Computed values

Q: What does r²SCAN give for cubic double perovskite barium zinc tungstate?
A: The density is 7.67 g/cm³, the energy above competing phases is -17 meV/atom and the cohesive energy is 5.76 eV/atom.

Q: What does r²SCAN+rVV10 give for beta-manganese monoboride?
A: The largest atomic moment is 2.14 μB, the magnetisation is 1.46 T, the size of the spin polarisation at Fermi level is 26 % and the lead of parallel spins over the best other order is 116 meV per magnetic atom.
In the lab, it shows a saturation moment per atom of 0.9153 μB (polycrystal, 96.2% dense, 5 K, SQUID magnetometry).

Q: What does PBEsol+DMFT at 600 K with no U on the anions give for Cu₂SrO₃ in Cmmm (double counting: following, bands: pbesol, kelvin: 600)?
A: The magnetic ions' share of the states at the poorer edge of the gap by DMFT, taken as 0 if there is no gap or a wide band sets it is 0.00 %.

Q: What does r²SCAN give for silica (001) in C2/m?
A: The ionization potential is 8.43 eV.
Experiment gives SiO2 (amorphous) an ionisation energy of 9.4 eV.

Q: What does r²SCAN give for Ac2Co2O3Se2 in I4/mmm?
A: The net magnetic moment is 0.00 μB per atom.

Task: estimate the r²SCAN+U result for CaFeO(AsO4) in C2/c.
Answer: calculated band gap 2.40 eV

Q: What does r²SCAN give for GaCu₄La in Cmmm (species: N2, start: crystal)?
A: The mass that the first step takes up as N2 is 0.9 %.

Q: What does r²SCAN give for LaLi₄P₂ (101̄1) in R3̄m?
A: The surface energy is 0.72 J/m².

Q: What does r²SCAN+rVV10 give for the (201) surface of YAlSe3 in Pm (remark: perhaps lowered by a distortion)?
A: The surface energy is 0.51 J/m².

Task: estimate the r²SCAN result for ZnGeAsP (211) in I2₁2₁2₁.
Answer: surface energy 0.85 J/m²

Task: estimate the DFT (HSE06) result for FeSbO₂F₂ in C2/c (start: HSE06).
Answer: band gap of the HSE06 run from which G0W0 starts 2.32 eV

Q: What does r²SCAN give for Ru₄Sc₁₁ in Fm3̄m?
A: The shear modulus is 24 GPa and the Young's modulus is 66 GPa.